Simulation summary

| formula | space group | system | method | calculated energy band gap [eV] | experiment |
|---|---|---|---|---|---|
| AgBaPbZn2 | #44 | - | MS1 | 0.00 | - |
| TiFe2Al5 | I4/mmm | (100) surface, 3.9 Å film | HSE | 0.00 | - |
| CuRh5 | #123 | (101) facet, 7.8 Å film | GGA-PBEsol | 0.00 | - |
| Al3MoTi2 | #65 | (100) facet, 6.1 Å film | HSE12 | 0.00 | - |
| LaMgNO | #29 | (100) facet, 8.5 Å film | HSE | 2.60 | - |
| Cu2MnNi2Pd4 | #44 | - | r²SCAN | 0.00 | - |
| OZnZr3 | #63 | (110) facet, 12.9 Å film | DFT-LDA | 0.00 | - |
| Al5Pd2Zr | #139 | - | r²SCAN | 0.00 | - |
| Al5AsNP3 | #44 | (100) facet, 7.5 Å film | HSE12s | 1.68 | - |
| thorium nitride fluoride | #166 | - | sX-LDA | 2.91 | band gap 3.0 eV (approximate experimental value) |
| FeMo4Nb5 | #123 | (110) facet, 9.0 Å film | HSE | 0.00 | - |
| As4BGa2In | #160 | (11-20) facet, 3.9 Å film | GGA-PBEsol | 1.56 | - |